Simulation summary

Ti5NbC3N3 (P3m1)
functional: r2SCAN+SOC
volume: 10 Å³ per atom

trigonal Al2BP3 (P3m1, no. 156), +2% uniaxial strain along [0001]
functional: rSCAN
volume: 18 Å³ per atom

monoclinic AuTa5 (P2/m, no. 10)
functional: EAM (force field)
remark: doubtful: it relaxed to a cell whose proportions differ from the given one's by over 8%
volume: 18 Å³ per atom

tetragonal AgBa2 (I4/mmm, no. 139)
functional: DFT (PBEsol)
volume: 40 Å³ per atom

KLu2F7 (Cmmm)
functional: DFT (PBEsol)
remark: doubtful: two programs disagree under PBEsol
volume: 16 Å³ per atom

orthorhombic Hf2O (Pnnm, no. 58)
functional: hybrid DFT (HSE06)
volume: 15 Å³ per atom

tetragonal Cr3Sb8W (P422, no. 89)
functional: DFT (PBEsol)
volume: 20 Å³ per atom

hexagonal MoN2Ta (P-6, no. 174)
functional: r2SCAN+SOC
volume: 11 Å³ per atom

ZrNb2N (P4/nmm)
functional: DFT (PBEsol)
volume: 15 Å³ per atom

Zn6S3SeTe2 (P3m1)
functional: DFT (r2SCAN)
volume: 23 Å³ per atom

orthorhombic KTe (Pbam, no. 55), -1.6% biaxial strain in the (001) plane
functional: PET-MAD-S 1.6 (machine-learned potential)
volume: 35 Å³ per atom
observed: unstrained KTe (P63/mmc): volume 42.70 Å³/atom (diffraction)

half-Heusler MgPtSb (F-43m, no. 216), +0.5% biaxial strain in the (110) plane
functional: DFT (PBEsol)
volume: 21 Å³ per atom